Measurements on SnO2 (P42/mnm) find a bulk modulus of 212.3 GPa (single crystal, 298 K, ultrasonic pulse superposition). r²SCAN0 predicts that rutile SnO2 (space group P42/mnm) has a bulk modulus of 233 GPa. Measurements on K2Mg(CO3)2 (R-3m) find a bulk modulus of 57 GPa (single crystal, synchrotron single-crystal XRD in a diamond-anvil cell). r²SCAN, Reuss's bound at 300 K gives rhombohedral K2Mg(CO3)2 (space group No. 166) a bulk modulus of 48 GPa. PBE0, Reuss's bound, as under hydrostatic pressure predicts that tetragonal TbPO4 (space group No. 141) has a bulk modulus of 142 GPa. Experimentally, Tc (P63/mmc) has a bulk modulus of 288 GPa (X-ray diffraction in a diamond anvil cell to 67 GPa). revPBE gives hcp Tc (space group No. 194) a bulk modulus of 290 GPa. Experiment gives Mg10Si3O14(OH)4 (superhydrous B, Pnnm) a bulk modulus of 153.83 GPa (Hill average of single-crystal elastic constants). RPBE gives Mg10Si3O14(OH)4 (space group Pnn2) a bulk modulus of 125 GPa. As measured, KCN (cubic, Fm-3m) has a bulk modulus of 14.3 GPa (single crystal, 298 K, derived from single-crystal elastic constants). PBEsol, Reuss's bound, as under hydrostatic pressure gives KCN (space group Pmmn) a bulk modulus of 16 GPa. As measured, CdTe (F-43m) has a bulk modulus of 42.4 GPa (cubic, 298 K). r²SCAN0 predicts that CdTe has a bulk modulus of 42 GPa. As measured, NaBrO3 (P213) has a bulk modulus of 29.96 GPa (cubic, single crystal, 298 K, Hill average of single-crystal constants, adiabatic, ultrasonic pulse). B3LYP predicts that cubic NaBrO3 (space group No. 198) has a bulk modulus of 27 GPa. Experiment gives Pb (Fm-3m) a bulk modulus of 44 GPa (approximate value). r²SCANh predicts that face-centered cubic Pb has a bulk modulus of 46 GPa. Experimentally, SnS2 (P-3m1) has a bulk modulus of 27.9 GPa. MS2 predicts that 2H-SnS2 (space group No. 164) has a bulk modulus of 20 GPa. In experiments on CdGeAs2 (I-42d), the bulk modulus is 69.9 GPa (from the measured elastic constants of Hailing et al. 1982). revPBE+D3 predicts that chalcopyrite CdGeAs2 (space group I-42d) has a bulk modulus of 61 GPa. When K2Ca(CO3)2 (R-3m) is measured, the bulk modulus is 46.9 GPa (single crystal, 295 K, single-crystal and powder synchrotron XRD in a diamond anvil cell). revPBE predicts that bütschliite K2Ca(CO3)2 has a bulk modulus of 27 GPa. As measured, CsH (Fm-3m) has a bulk modulus of 8 GPa (powder, high-pressure X-ray diffraction). SCAN predicts that rock-salt CsH (space group No. 225) has a bulk modulus of 10 GPa. Experiment gives Mg2SiO4 (Pnma) a bulk modulus of 129 GPa (olivine, adiabatic). optB86b-vdW predicts that forsterite (Mg2SiO4) (space group No. 62) has a bulk modulus of 124 GPa. Experimentally, MgB2 (P6/mmm) has a bulk modulus of 155 GPa (hexagonal MgB2 (AlB2 type), powder, 300 K, synchrotron x-ray diffraction in diamond anvil cell). SCAN, Reuss's bound, as under hydrostatic pressure predicts that AlB2-type MgB2 (space group No. 191) has a bulk modulus of 151 GPa. In experiments on CaMoO4 (I41/a), the bulk modulus is 81 GPa (powellite, single crystal, 298 K, adiabatic). r²SCAN+D3 predicts that scheelite-type CaMoO4 has a bulk modulus of 88 GPa. Experimentally, Ti3AlC2 (P63/mmc) has a bulk modulus of 165 GPa (295 K). vdW-DF-cx gives alpha-Ti3AlC2 a bulk modulus of 166 GPa. revPBE predicts that half-Heusler NbFeSb has a bulk modulus of 160 GPa. Experiment gives Zr (P63/mmc) a bulk modulus of 89.24 GPa (298 K). HSEsol gives alpha-Zr (space group P63/mmc) a bulk modulus of 103 GPa. LAK, Reuss's bound, as under hydrostatic pressure gives trippkeite CuAs2O4 a bulk modulus of 34 GPa. Measurements on Ti3GeC2 (P63/mmc) find a bulk modulus of 179 GPa (anvil cell compression). optB86b-vdW gives 312 MAX phase Ti3GeC2 a bulk modulus of 185 GPa. Experiment gives NaOsO3 (Pnma) a bulk modulus of 152 GPa (orthorhombic perovskite, synchrotron XRD compression to 41 GPa). DFT (PBEsol) predicts that perovskite NaOsO3 has a bulk modulus of 161 GPa.